Simulation summary

distorted-rutile niobium dioxide (I41/a, tetragonal), under biaxial strain of -1% in the (001) plane by PBEsol -> volume 11.5 Å³ per atom; vs experiment: unstrained NbO2 (I41/a): volume = 11.68 Å³/atom (diffraction)
TlCs3F4 (R3m, rhombohedral) by SevenNet-l3i5 (machine-learned potential) -> formation enthalpy -2.47 eV atom⁻¹
Cu2TiIn3O6 (C2/m, monoclinic) by PBEsol (remark: doubtful) -> volume 14.1 Å³ per atom
C8H10N2O6 (P1, triclinic), under uniaxial strain of +2.4% in the [100] direction, other dimensions fixed by HSE06+D3(BJ) -> computed energy band gap 4.44 eV
Ta2O5 (tantalum pentoxide) (C2/m, monoclinic) by r2SCAN (remark: doubtful: it relaxed to a cell whose proportions differ from the given one's by over 8%) -> volume 17.5 Å³ per atom; vs experiment: Ta2O5 (Pmmm): volume = 12.73 Å³/atom (diffraction)
PbSnTe2 (P4/mmm) by PBEsol -> volume 32.1 Å³ per atom
AuPt4Mn5 (P4/mmm, tetragonal), magnetic moments reversed on every other (110) plane by PBEsol -> magnetization M 0.00 Bohr magnetons per atom
FeCr2 (P-3m1, trigonal) by LDA (VWN) -> magnetization M 0.65 Bohr magnetons per atom
NbS (niobium monosulfide) (P-6m2, hexagonal), under biaxial strain of -2% in the (10-10) plane by HSE06 -> average DOS within approximately ±0.2 eV of the Fermi level 0.480 states/eV per atom, mean Fermi speed 7.026 10⁵ m/s, elastic strain energy 15.12 meV per atom, average of the two in-plane principal stresses (tension taken as positive) -8.325 GPa
Ag3GeS4 (Pmn21), -1% uniaxial strain along [001] by r2SCAN -> computed energy band gap 0.00 eV
In2Al3AuSe8 (P-4, tetragonal), in the unit cell of AgAl3In2Se8 by HLE16 -> computed minimum direct band gap 1.421 eV
CoTiGe (P-62m, hexagonal) by MS1 -> average DOS within approximately ±0.2 eV of the Fermi level 0.463 states/eV per atom, spin polarisation in the vicinity of the Fermi level -18.12 %, maximum local spin moment 1.097 μB
alpha-beryllium chloride by LDA -> hole effective mass (harmonic mean over directions) 2.921 m_0
Sn4Si7C (Pm, monoclinic) by PET-OMAD-S (machine-learned potential) -> lowest optical phonon frequency at Γ (imaginary shown as negative) 39.96 cm⁻¹
wurtzite beryllium oxide by PBEsol -> computed energy band gap 7.47 eV; vs experiment: band gap = 10.6 eV
In2Ag8Sb (C2/m, monoclinic) by SevenNet-0 (machine-learned potential) -> volume 20.7 Å³ per atom
MgRb2Br2Cl2 (I4/mmm, tetragonal), in the unit cell of Cs2MgBr2Cl2 by DD-RSH-CAM -> computed minimum direct band gap 7.471 eV
Cd3S2Se (P63mc), at 2 GPa by GW (G0W0@r2SCAN) -> computed energy band gap 1.93 eV
Cu3AsSeS3 (Amm2, orthorhombic) by LDA (remark: doubtful: it includes the strain energy of another functional's geometry) -> configurational energy (Cm ordering taken as zero) 1.234 meV per atom
Pd2CoTi2Si4 (P-3m1, trigonal), [11-20] axis strained uniaxially by +0.8% by HISS -> average DOS within approximately ±0.2 eV of the Fermi level 0.413 states/eV per atom, elastic strain energy 0.317 meV per atom, longitudinal stress in uniaxial tension (+) or compression (−) 0.936 GPa
WNb12O33 (C2, monoclinic), under biaxial strain of +1% in the (100) plane by HSE06 -> maximum first-shell bond length around niobium 2.282 Å, strain component in the direction normal to (100) -1.051 %
Sr5Te4Se (C2/m, monoclinic) by r2SCAN -> hole effective mass (harmonic mean over directions) 0.401 m_0
double perovskite Sr2AlTaO6 (Fm-3m) by WC -> formation enthalpy -3.16 eV atom⁻¹
Na2AuAsS4 (Pmn21, orthorhombic) by PBEsol -> volume 22.9 Å³ per atom